compound  space group  system  measured  method  remark  calculated band gap [eV]
Ti2TaCd  Fm-3m, #225  -  -  HSE06 hybrid DFT  -  0.0
Cd2OS  P3m1, #156  pressurized to 0.5 GPa  -  HSE06 hybrid DFT  -  0.6
PtMn  P4/mmm, #123  ε_biax = +2.25% in the (110) plane, all other strains zero  unstrained PtMn (P4/mmm): band gap = 0 eV (metallic, no gap)  WC  -  0.0
HfZrC  Pmn2_1, #31  -  -  BEEF-vdW  -  0.0
ZnSe  R3m, #160  ε_biax = +2% in the (0001) plane, all other strains zero  unstrained ZnSe (F-43m): band gap = 2.69 eV (direct)  LC-ωPBE  -  6.9
AlBN2  Pm, #6  +0.75% isotropic strain within the (100) plane  -  HSE06 hybrid DFT  -  2.6
SrCaAgAs  F-43m  on the lattice of SrCaAgSb  -  GW (G0W0 from r2SCAN)  -  0.2
CsRbTe  P4/nmm  -  -  TASK  -  4.3
TaNb2Cr2Mo  Cmmm, #65  +2.4% isotropic strain within the (010) plane  -  r2SCAN meta-GGA  -  0.0
CdZnPbO4  Imma, #74  -  -  GW (G0W0 from r2SCAN)  -  0.6
RbFeO6Cl  P312  -  -  TM  -  0.6
BeHgCd2S4  R3m, #160  lattice fixed to that of BeHgZn2S4  -  HSE06 hybrid DFT  -  2.1
Ba2LuPO6  Fm-3m, #225  -  -  vdW-DF2  -  3.5
SnGe9  I-4m2, #119  -  Ge0.9Sn0.1 (alloy, Fd-3m): smallest direct gap = 0.53 eV (film, 59 nm, 82 K, photovoltage spectroscopy)  HSE06 hybrid DFT  doubtful  0.3
Pd2ZnAl  P4/mmm, #123  lattice fixed to that of Pd2AuAl  -  r2SCAN meta-GGA  -  0.0
Ba2OTe  P4/nmm, #129  -  band gap = 2.93 eV (single crystal, optical absorption edge)  revPBE0  -  3.4
TaNiCuSi2  I-4m2, #119  -  -  HISS  -  0.0
Ag5Al  P4/mmm, #123  pressurized to 3 GPa  -  MS-B86bl  -  0.0
cristobalite-like GeSe2  I-42d, #122  -  GeSe2 (P21/c): band gap = 2.74 eV (at an unstated temperature)  r2SCAN0  -  3.1
SrLuCuS3  Cmcm, #63  -  -  HSE03  -  2.1
MnCoIrSn  Pmmm, #47  -  -  PBEsol+DMFT  -  0.0
MoSTe  C2/m, #12  lattice fixed to that of HfSTe  -  HSE06 hybrid DFT  -  0.0
D022 TaAl3  -  ε_biax = +2% in the (001) plane, all other strains zero  unstrained TaAl3 (I4/mmm): band gap = 0 eV (metallic, no gap)  HISS+SOC  -  0.0
RhAlI6  C2, #5  -  -  rVV10  -  0.9
RbScO2  P6_3/mmc, #194  pressurized to 6 GPa  -  evGW0@PBEsol  -  5.8
AgCuGa4  P4/mmm  -  -  LDA (VWN)  -  0.0
In2Ga2STeSe2  Pm, #6  -  -  r2SCAN+rVV10  -  0.9
W2Se3Te  Imm2, #44  -  -  rVV10  -  0.9
HfTiMnPt  P4mm, #99  -  -  HSE06 hybrid DFT  -  0.0
BeTe  F-43m  -  band gap = 2.8 eV (zinc blende, 300 K, indirect, optical reflection)  HSE06 hybrid DFT  -  2.7
TaRhSn  F-43m, #216  +3% isotropic strain within the (001) plane  -  WC  -  0.8
In3GaN4  I-42m, #121  +3% isotropic strain within the (001) plane  -  B3LYP  -  1.1